{"compound": "Mn₅FeC₂", "space_group": "#31", "method": "DFT-PBEsol", "enthalpy of formation [eV atom⁻¹]": -0.18}
{"compound": "PtTeCl₂", "space_group": "#2", "method": "DFT-r2SCAN", "remark": "doubtful: it includes the strain energy of another functional's geometry", "enthalpy of formation [eV atom⁻¹]": -0.60}
{"compound": "Pb₃SnTe₄", "space_group": "#65", "system": "neutral Pb vacancy defect (site 2 of 2), 32-atom host supercell, chemical potentials taken from the elemental phases", "method": "PET-OMAD-S (machine-learned potential)", "formation energy [eV]": 1.18}
{"compound": "In2Al2PAs3", "space_group": "P3m1", "system": "(11-20) surface, 6.2 Å film", "method": "DFT-PBEsol", "CBM depth below vacuum [eV]": 4.42}
{"compound": "AgCoF4", "space_group": "Cmmm", "system": "(010) surface, 10.9 Å film", "method": "DFT-r2SCAN", "remark": "not the ground state", "ionisation energy [eV]": 7.17}
{"compound": "La₃ZnIn₂", "space_group": "#123", "system": "(110) face, 5.3 Å thick film", "method": "DFT-r2SCAN", "surface formation energy [J m-2]": 0.81}
{"compound": "CaGa₄O₇", "space_group": "#15", "system": "C substitutional on O (site 2 of 4), C doping level: 3.57%", "method": "DFT-HSE06", "calculated maximum gap around the Fermi energy [eV]": 3.405, "calculated ε(lowest unoccupied) − ε(highest occupied) [eV]": 3.405, "net spin magnetic moment per cell [μ_B]": 2, "largest single-site spin moment (m_max) [μ_B]": 1.083}
{"compound": "TiV₈Mo₃", "space_group": "#156", "system": "W substitutional on Mo (next to 3 Mo, 1 Ti and 12 V), on 1 of 9 sublattice sites", "method": "DFT-r2SCAN", "substitution energy [eV]": -0.14}
{"compound": "pyrochlore manganese pyroantimonate", "method": "DFT-r2SCAN", "remark": "not the ground state", "largest single-site spin moment (m_max) [μ_B]": 4.469}
{"compound": "InGa₃N₂Sb₂", "space_group": "#5", "system": "Zn substitutional on In, on 1 of 4 sublattice sites", "method": "DFT-r2SCAN", "mean density of states in a window of roughly ±0.4 eV centred on EF [states/eV per atom]": 0.190}
{"compound": "CaTiO₃ (calcium titanate)", "space_group": "#74", "system": "neutral O vacancy defect (3-fold site), 40-site supercell", "method": "DFT-r2SCAN", "remark": "doubtful: the moment doesn't fit the electron count, so bands are partly filled on this k-mesh", "net spin magnetic moment per cell [μ_B]": 1.557, "largest single-site spin moment (m_max) [μ_B]": 0.111}
{"compound": "Sc5Sb3S", "space_group": "P63/mcm", "system": "In substituting for Sc (8-fold site), 5% In", "method": "DFT-r2SCAN", "lattice parameter along the a axis [Å]": 8.500, "c-axis lattice parameter [Å]": 6.189, "average nearest-neighbor distance at the 8-coordinate dopant site [Å]": 3.112, "atomic volume change ΔΩ/Ω0 [%]": 1.041}
{"compound": "Cu₂TiF₆", "space_group": "#162", "method": "DFT-HSE06", "V/N [Å³ per atom]": 12.3}
{"compound": "fcc zirconium", "system": "(110) face, 14.2 Å thick film", "method": "DFT (LDA)", "remark": "doubtful: it includes the strain energy of another functional's geometry", "surface formation energy [J m-2]": 1.89, "observed": "Zr (α (hcp), P63/mmc): mean surface energy = 1.9 J/m²"}
{"compound": "Ba₂GeO₂Te₂", "space_group": "#11", "method": "DFT-PBEsol", "V/N [Å³ per atom]": 25.3}
{"compound": "FrYO₂", "space_group": "#194", "system": "(11-20) face, 5.3 Å thick film", "method": "PET-MAD-S 1.6 (machine-learned potential)", "surface formation energy [J m-2]": 0.72}
{"compound": "WZnAl₂", "space_group": "#119", "system": "(100) face, 5.5 Å thick film", "method": "DFT-HSE06", "calculated bandgap energy [eV]": 0.00}
{"compound": "Ga2AlP3", "space_group": "P-4m2", "system": "neutral Ga vacancy (site 2 of 3), 48-atom cell", "method": "r²SCAN+D3(BJ)-ATM", "remark": "doubtful", "net spin magnetic moment per cell [μ_B]": 0.169, "largest single-site spin moment (m_max) [μ_B]": 0.025}
{"compound": "ScGaMgO₄", "space_group": "#160", "system": "Li substitutional on Mg, on 1 of 4 sublattice sites", "method": "DFT-r2SCAN", "substitution energy [eV]": 4.17}
{"compound": "A15 Mo₃Pt", "system": "As substitutional on Pt, As doping level: 12.5%", "method": "DFT-r2SCAN", "lattice parameter along the a axis [Å]": 4.979, "average nearest-neighbor distance at the 12-coordinate dopant site [Å]": 2.762, "atomic volume change ΔΩ/Ω0 [%]": -0.377}
{"compound": "Ca₃WO₆ (tricalcium tungstate)", "space_group": "#148", "method": "HISS", "calculated maximum gap around the Fermi energy [eV]": 5.625, "calculated ε(lowest unoccupied) − ε(highest occupied) [eV]": 5.625, "observed": "Ca3WO6 (P21/c): band gap = 3.6 eV (powder, diffuse reflectance)"}
{"compound": "Ru₃PtGa₄", "space_group": "#166", "system": "neutral Ru vacancy defect (14-fold site), 32-atom host supercell, chemical potentials taken from the elemental phases", "method": "DFT-PBEsol", "formation energy [eV]": 0.71}
{"compound": "CoSb2-type iridium pernitride", "system": "Ru substitutional on Ir, on 1 of 12 sublattice sites", "method": "DFT-PBEsol", "remark": "doubtful: the cell isn't fully relaxed", "calculated maximum gap around the Fermi energy [eV]": 0.289, "calculated ε(lowest unoccupied) − ε(highest occupied) [eV]": 0.000}
{"compound": "Pb2SSe", "space_group": "Pmn21", "method": "GLLB-SC", "remark": "doubtful", "hole effective mass (harmonic mean over directions) [m_0]": 0.176}